First-principles data

A neutral Pt vacancy in U2PtC2 (space group I4/mmm) (25-atom cell, from the pure elements) was studied in SevenNet-l3i5 (machine-learned potential), where its formation energy equals 1.77 eV. Within rVV10, Mg replacing Hf in CdI2-type HfTe2 (substitution level 1/9) is found to have a density of states within about 0.4 eV of the Fermi level of 0.316 states/eV per atom. Within PBEsol, As replacing Ru in RuO2 (space group P4_2/mnm, #136) (substitution level 1/8) is found to have a substitution energy of -0.11 eV. Cd replacing In (6-fold site) in NiIn3 (space group P4_2/mnm, #136) (substitution level 1/24) was studied in optPBE-vdW, where its density of states within about 0.4 eV of the Fermi level equals 0.475 states/eV per atom. a (10-10)-oriented Sc3IrGa2Al3 surface (space group P-62m, #189) (t_film = 11.5 Å) was studied in HSE06 (remark: doubtful: it includes the strain energy of another functional's geometry), where its surface energy equals 1.76 J/m2. Within r2SCAN, Co replacing Cu in CaNi3CuB (space group P6/mmm, #191) (substitution level 1/6) is found to have a substitution energy of 0.75 eV. Within HSE06+D3(BJ), Te replacing Se (site 5 of 5) in HfPt2SSe5 (space group P3m1, #156) (substitution level 1/20) is found to have a theoretical gap between filled and empty levels of 0.000 eV. Within PET-MAD-S 1.6 (machine-learned potential), HfWS4 (space group P2_1, #4) is found to have a shear modulus (Hill average) of 45.13 GPa, a Young's modulus (Hill average) of 115.5 GPa, a Poisson's ratio (Hill average) of 0.279, a longitudinal speed of sound in a polycrystal of 4.463 km/s, a transverse speed of sound in a polycrystal of 2.470 km/s and an elastic Debye temperature of 310.6 K. Within r2SCAN, a neutral Pt vacancy (site 2 of 3) in Pt5Al (space group P4/mmm, #123) (54 atoms/cell) is found to have a mean outward shift of the defect site's first shell of neighbours of -0.059 Å and a largest shift of a host atom of 0.113 Å. Within rVV10, a neutral Mn antisite on the Co site in MnCoPdNi (space group P4_2/mmc, #131) (32 atoms/cell) is found to have a density of states within about 0.4 eV of the Fermi level of 1.260 states/eV per atom, a spin polarisation near the Fermi level of 10.17 %, a net spin moment of the cell of 43.06 μB and a largest spin moment on one atom of 3.254 μB. Within HSE06, F replacing O (site 1 of 2) in K2Zn3O4 (space group C2/c, #15) (substitution level 1/16) (remark: doubtful: it includes the strain energy of another functional's geometry) is found to have a substitution energy of 0.17 eV. Within r2SCAN, Ba2CaReO6 (space group I4/m, #87) is found to have a volume of 14.6 Å³/atom. As measured, Ba2CaReO6 (I4/m) has a volume of 14.56 Å³/atom (diffraction). a (001)-oriented CaCO3 surface (space group P-1, #2) (t_film = 18.7 Å) was studied in HSE06, where its electron affinity equals 0.89 eV. Within HSE06, a (101)-oriented Ti3MoCu2 surface (space group P4/mmm, #123) (t_film = 11.8 Å) is found to have a work function of 3.91 eV. a (100)-oriented AuGaSe2 surface (space group Pna2_1, #33) (t_film = 10.1 Å) was studied in HSE06, where its theoretical band gap equals 1.42 eV. A (0001)-cut slab of RuIr2Co2 (around 10 Å in thickness, indices relative to the ordered structure's axes, outermost Ir exchanged for Cu) was studied in PBEsol, where its density of states within about 0.2 eV of the Fermi level equals 1.091 states/eV per atom, its spin polarisation near the Fermi level equals -37.12 % and its largest spin moment on one atom equals 1.172 μB. A (110)-cut slab of Mg4AgIn5 (thickness t ≈ 9 Å) was studied in PBEsol, where its work function equals 4.05 eV. Ga replacing Fe in LaFeCN (space group P4/nmm, #129) (substitution level 1/8) was studied in PBEsol, where its density of states within about 0.4 eV of the Fermi level equals 0.457 states/eV per atom, its spin polarisation near the Fermi level equals -0.99 %, its net spin moment of the cell equals 1.218 μB and its largest spin moment on one atom equals 0.442 μB. Bi replacing Zr (next to 1 N and 3 O) in Zr8N2O3 (space group C2/m, #12) (substitution level 1/16) was studied in PBEsol, where its density of states within about 0.4 eV of the Fermi level equals 0.488 states/eV per atom. Within PBEsol, a neutral Ge vacancy in alpha-cristobalite GeO2 (24 atoms/cell) is found to have a net spin moment of the cell of 4 μB and a largest spin moment on one atom of 0.808 μB. InGa3P2Sb2 (space group C2, #5) was studied in PBEsol+D3(BJ), where its hole mass (harmonic mean over directions) equals 0.082 m_e. Within HSE06, Ge substituting for Se (site 2 of 4) in 4Hc-TaSe2 (space group P63mc) (4.17% Ge) is found to have a density of states within about 0.4 eV of the Fermi level of 0.541 states/eV per atom. Within vdW-DF3-opt2, a neutral Se antisite on the Te site (next to 3 Cd and 1 Pb) in PbCd3SeTe3 (space group Pmm2, #25) (pure-element reservoirs, 32-atom supercell) (remark: doubtful: it includes the strain energy of another functional's geometry) is found to have a formation energy of -0.32 eV. La3Au3As2PH3 (space group R3, #146) was studied in PBEsol+D3(BJ), where its formation energy equals -0.87 eV/atom. Cd2SnGeAs4 (space group P-42m, #111) was studied in r2SCAN, where its volume equals 26.9 Å³/atom. a (11-20)-oriented Cd3ZnS4 surface (space group R3m, #160) (t_film = 4.0 Å) was studied in HSE06, where its mean distance to the nearest neighbour equals 2.385 Å, its distance between the film's outermost nuclei equals 2.473 Å and its shortest distance between two atoms equals 2.256 Å. Pt replacing Pd in C11b Ti2Pd (5.56% Pt-doped) was studied in r2SCAN+D3(BJ)-ATM, where its density of states within about 0.4 eV of the Fermi level equals 0.680 states/eV per atom. Within HSE06, the (110) surface of BSi2P (space group I-42d) (15.8 Å film) is found to have a theoretical band gap of 0.16 eV. Within PBEsol, In replacing W in wolframite-type MgWO4 (substitution level 1/4) is found to have a theoretical widest gap near the Fermi level of 2.776 eV and a theoretical gap between filled and empty levels of 0.000 eV. In experiments on undoped MgWO4 (wolframite, P2/c), the band gap is 4.06 eV (direct, optical absorption). Tl substituting for Al (13-fold site) in Mn2FeAl3 (space group P4/mmm) (1 in 12) was studied in SevenNet-l3i5 (machine-learned potential), where its substitution energy equals 2.78 eV. Within rVV10, Au2BrI (space group P4_2cm, #101) is found to have a bulk modulus of 21 GPa. Within r2SCAN+rVV10, Mg3Ni2PdGa3 (space group P-6, #174) (remark: doubtful: it includes the strain energy of another functional's geometry) is found to have an energy of mixing from MgPdGa and MgNiGa in the P-62m structure of -9.469 meV/atom.